Computed values

- MgZnO2 (Cmmm), +0.75% biaxial strain in the (001) plane: HSE06 calculated E$_{g}$ 3.8 eV [expt.: Mg0.5Zn0.5O (alloy): band gap 4.5 eV (film)]
- Y$_{3}$Fe$_{2}$Mg (No. 123): r2SCAN (remark: doubtful: it relaxed to a cell whose proportions differ from the given one's by over 8%) calculated E$_{g}$ 0.0 eV
- infinite-layer LaNiO$_{2}$: HSE03 calculated E$_{g}$ 0.0 eV
- ordered Cs$_{1.5}$K$_{0.5}$Se (No. 115): PBEsol0 calculated E$_{g}$ 3.1 eV
- Sc$_{3}$MgGa$_{2}$ (No. 123), on the lattice of Sc3ZnGa2: HSEsol calculated E$_{g}$ 0.0 eV
- SrMgAgSn$_{2}$ (No. 119), -3% uniaxial strain along [001]: PBEsol calculated E$_{g}$ 0.0 eV
- kesterite CZGSe: HSE06 calculated E$_{g}$ 1.2 eV [expt.: band gap 1.38 eV (powder, diffuse reflectance)]
- ScGaN2 (P4/nmm), on the lattice of ScInN2: HSE06 (remark: doubtful: a control may not isolate what it is meant to, or may not be quite as described) calculated E$_{g}$ 1.9 eV
- MnCu$_{2}$Ga (No. 225): r2SCAN+SOC calculated E$_{g}$ 0.0 eV
- CsYIn$_{2}$I$_{4}$Br$_{2}$ (No. 1), +2% uniaxial strain along [001]: evGW0@r2SCAN calculated E$_{g}$ 4.0 eV
- Cs2SrPbCl6 (Fm-3m), on the lattice of Cs2SrCdCl6: r2SCAN+D3(BJ) calculated E$_{g}$ 4.7 eV
- Sr$_{2}$InO$_{3}$Cl (No. 129): HSE06 calculated E$_{g}$ 3.6 eV